compound & symmetry & system & method & remark & result & experiment \\
\hline
PtWGe & P4/nmm & - & DFT-r2SCAN & - & formation energy 0.04 eV atom⁻¹ & - \\
InAlSc2O6 & P2_1/c & - & DFT-PBEsol & - & B_0 185 GPa & - \\
Al3Sc5N8 & R-3m & - & DFT-PBEsol & - & electron effective mass 0.31 m0 & - \\
chalcopyrite silver aluminum telluride & - & - & BLYP & doubtful: it includes the strain energy of another functional's geometry & formation energy -0.49 eV atom⁻¹ & - \\
B5N3PAs & Imm2 & - & SG4 & - & arithmetic mean of the Voigt and Reuss shear moduli 208.7 GPa; E_VRH 491.2 GPa; ν (Hill average) 0.177; Vickers hardness H_V from an empirical formula 31.51 GPa; longitudinal sound velocity v_l (polycrystalline) 11.40 km s⁻¹; aggregate shear-wave velocity V_S 7.140 km s⁻¹ & - \\
AuYS2 & P2/m & - & DFT-PBEsol & doubtful & mean electronic dielectric constant ε_∞ 9.915; n_avg (long-wavelength limit, mean over directions) 3.149 & - \\
full-Heusler SnPd2Lu & - & +1.5% shear strain between [001] and [110] & DFT-r2SCAN & - & bulk resistivity at room temperature 42.6 μΩ cm & unstrained SnPd2Lu (Fm-3m): resistivity 64.4 μΩ cm (polycrystal, 300 K, ac van der Pauw four-probe) \\
Hf2WSe4Te2 & P3m1 & - & r²SCAN+rVV10 & - & elastic stiffness constant C44 14.13 GPa; ν (Hill average) 0.206 & - \\